Computed values

Within HSEsol, ScInN2 (R-3m) (-2.4% biaxial strain in the (0001) plane, other dimensions held) is found to have a calculated bandgap of 2.92 eV.
Within PBE, TiV2NbO8 (Cmmm) (ε_[100] = -0.5%, uniaxial) is found to have a calculated bandgap of 0.00 eV.
A 2D form of In2Ga2SSe3 was studied in HSE06@PBE, where its calculated bandgap equals 2.41 eV.
When Se (P3121) is measured, the band gap is 1.84 eV (gray, helical chains). t-Se was studied in SCAN, where its calculated bandgap equals 1.24 eV.
orthorhombic NiGe ((001) plane strained biaxially by +1.5%) was studied in r²SCAN, where its calculated bandgap equals 0.00 eV.
In experiments on Sc2O3 (Ia-3), the band gap is 6.3 eV. Sc2O3 (R3m) was studied in WC, where its calculated bandgap equals 2.94 eV.
Within PBEsol+D3(BJ), InAl5N6 (Cm) (ε_[100] = -1%, uniaxial) is found to have a calculated bandgap of 2.67 eV.
Within rVV10, SnPtSe4 (P-3m1) (-0.75% biaxial strain in the (0001) plane) is found to have a calculated bandgap of 0.00 eV.